PBEsol predicts that CoNi2CuAl4 (Pmmm) (-1.5% uniaxial strain along [001]) has a calculated band gap E_g of 0.00 eV.

HSE06@PBE gives HfZrSiGeO8 (I-4m2, no. 119) (uniaxial strain ε = -1.5% along [110]) a calculated band gap E_g of 6.65 eV.

HSE03 predicts that Sr2ZrTiO6 (Fm-3m, no. 225) has a calculated band gap E_g of 3.73 eV.

PBEsol predicts that GaB2Al3P6 (P31m, no. 157) has a calculated band gap E_g of 0.82 eV.

HSE06@PBE gives Ge3Si3N8 (P-6, no. 174) (biaxially strained by +1.5% in the (0001) plane) a calculated band gap E_g of 4.12 eV.

PBEsol predicts that ZrS2 (zirconium disulfide) (P21/c, no. 14) (+1.5% strain along the [001] axis, no transverse cell relaxation) has a calculated band gap E_g of 0.49 eV. As measured, ZrS2 (P-3m1) has a band gap of 1.68 eV (n-type).

HSEsol gives Sr2MgMoO6 (I4/m) (+1.2% uniaxial strain along [100]) a calculated band gap E_g of 3.52 eV. As measured, unstrained Sr2MgMoO6 (I4/m) has a band gap of 2.7 eV (powder, diffuse reflectance).

PBE+D3(BJ) gives In2PAs (P-4m2, no. 115) (remark: doubtful: so small a gap may close between the k-points) a calculated band gap E_g of 0.10 eV.

PBEsol predicts that Na2V2O3S3 (R3, no. 146) (at the lattice parameters of Na2Ta2O3S3) (remark: doubtful) has a calculated band gap E_g of 0.00 eV.

LDA predicts that ScGa2AlO6 (R3, no. 146) (+1% strain along the [11-20] axis, no transverse cell relaxation) has a calculated band gap E_g of 3.60 eV.

LDA gives CdCu5O6 (P3m1) (at 8 GPa) a calculated band gap E_g of 0.00 eV.

revPBE+D3(BJ) predicts that Hg4Se3S (P-43m, no. 215) (under biaxial strain of +2.4% in the (001) plane, other dimensions fixed) has a calculated band gap E_g of 0.00 eV.

HSE06 gives SiGe (R-3m, no. 166) a calculated band gap E_g of 0.99 eV. In the lab, Si0.5Ge0.5 (alloy, amorphous) shows an optical gap of 1.45 eV (film, hydrogenated a-Si,Ge:H, about 50 at.% Ge, glow discharge, Tauc plot).

RPBE predicts that SrHg2PAs (P4mm) has a calculated band gap E_g of 0.00 eV.

revPBE predicts that In2SbBi (P4mm, no. 99) has a calculated band gap E_g of 0.00 eV.

PBE predicts that LiNb2O5 (Cmmm, no. 65) (+2.25% strain along the [010] axis, no transverse cell relaxation) has a calculated band gap E_g of 0.00 eV.

LDA predicts that TlAuNAs (R3m, no. 160) (at 3 GPa) has a calculated band gap E_g of 0.00 eV.

PBE0@PBE gives SiCO4 (P21) (+2.4% biaxial strain in the (010) plane, other dimensions held) a calculated band gap E_g of 9.18 eV.

PBE gives IrCoCuAl (F-43m) a calculated band gap E_g of 0.00 eV.

HSE06 gives CsPbClI2 (Pmmm) a calculated band gap E_g of 3.10 eV.

PBEsol+U gives GdAu3Al7 (R-3c, no. 167) a calculated band gap E_g of 0.00 eV.

HSE06@PBE gives GeSi2 (C2/m, no. 12) (uniaxial strain ε = -1.5% along [100]) a calculated band gap E_g of 0.87 eV.

PBEsol gives Zn5Se2Te3 (I-4m2, no. 119) a calculated band gap E_g of 0.96 eV.

HSE06 predicts that SnCSe4 (C2, no. 5) (at 7.5 GPa) has a calculated band gap E_g of 0.00 eV.